Simulation summary

MVS gives monoclinic K2MgCaI6 (Pm) a CBM effective mass of 0.52 m_0.
RPA@r2SCAN predicts that rhombohedral AuK2F (R-3m) has a formation enthalpy of -1.5 eV/atom.
DFT-PBEsol predicts that tetragonal Zn2PdMg3 (P4/mmm) has a formation enthalpy of -0.3 eV/atom.
PET-OMat-S (machine-learned potential) gives hexagonal silver aluminate (AgAlO2) (P6_3/mmc) (+2.25% shear deformation between [11-20] and [0001]) a κl,avg (300 K) of 34.56 W/mK, a κL (⊥ c, 300 K) of 36.26 W/mK, a c-axis phonon thermal conductivity κph at room temperature of 31.16 W/mK and an average lattice thermal conductivity of the isotopically pure crystal at room temperature of 35.06 W/mK.
DFT (LDA) predicts that tetragonal ZnCd2MgSe4 (P-42m) has a lowest ω_opt(Γ) (< 0 if imaginary) of 36.26 cm^-1.
DFT-r2SCAN predicts that hexagonal germanium dioxide (uniaxial [1-100] strain of -0.8%) has a lowest ω_opt(Γ) (< 0 if imaginary) of 121.3 cm^-1, a direction-averaged optical dielectric constant of 2.957 and a mean long-wavelength refractive index of 1.720. Measurements on unstrained GeO2 (P42/mnm) find an electronic permittivity of 4.1 (in the basal plane). Measurements on unstrained GeO2 (quartz, P3121) find a refractive index of 1.735.
DFT-r2SCAN predicts that In2Al5P3As4 (R3m) (-4.5% uniaxial strain along [0001], other dimensions held) has a lowest ω_opt(Γ) (< 0 if imaginary) of 37.13 cm^-1, a direction-averaged optical dielectric constant of 8.316 and a mean long-wavelength refractive index of 2.884.
DFT-PBEsol predicts that monoclinic SnZrSe2Te2 (C2/m) has a lowest ω_opt(Γ) (< 0 if imaginary) of 27.09 cm^-1.